| Compound | Space group | Case | Method | Remark | Result | lab value |
|---|---|---|---|---|---|---|
| niobium dioxide | I4₁/a | -0.8% strain applied along the [001] axis | DFT (PBEsol) | - | mean atomic volume 11.5 Å^3/atom | - |
| ordered AlP₀.₅As₀.₅ | R3m | - | DFT (PBEsol) | without LO-TO splitting | highest phonon wavenumber at q = 0 (without LO–TO splitting) 415 cm^-1 | - |
| TaMo₃N₄ | C2/m | - | DFT (PBEsol) | - | ρ 10.88 g/cm³; mean nearest-neighbour (NN) spacing 2.165 Å; unit-cell edge length a 12.38 Å; unit-cell parameter b 2.865 Å; lattice constant c 4.919 Å; β (conventional cell) 113.3 degrees | - |
| HfMn₆Ge₆ | P6/mmm | - | PET-OMat-S (machine-learned potential) | - | mean atomic volume 14.1 Å^3/atom | - |
| W5Mo3 | R32 | - | EAM (force field) | - | mean atomic volume 16.6 Å^3/atom | - |
| PbSn | I4̄m2 | - | DFT (PBE) | - | E_f 0.11 eV atom⁻¹ | - |
| indium monoselenide | - | freestanding sheet | DFT (r2SCAN) | - | ionization energy 6.22 eV | - |
| β-lead fluoride | - | - | WC | without LO-TO splitting | highest phonon wavenumber at q = 0 (without LO–TO splitting) 251 cm^-1 | highest zone-centre phonon 257 cm⁻¹ (300 K, Raman scattering) |
| Sc₂VN₃ | P3̄m1 | - | DFT (PBE) | - | density of states within about 0.2 eV of the Fermi energy 0.271 states/eV per atom | - |
| Bi₃TeSe₂ | P3̄m1 | -3% equibiaxial strain in (0001) | GFN1-xTB (tight binding) | - | mean atomic volume 27.6 Å^3/atom | - |
| In₂NAs | R3m | - | DFT (PBE) | doubtful | average band velocity magnitude at E_F 3.631 10⁵ m/s | - |
| RbCa4AsO3 | P-6m2 | on the lattice of KCa4AsO3 | PBE0@PBE | - | calculated electronic band gap 2.90 eV | - |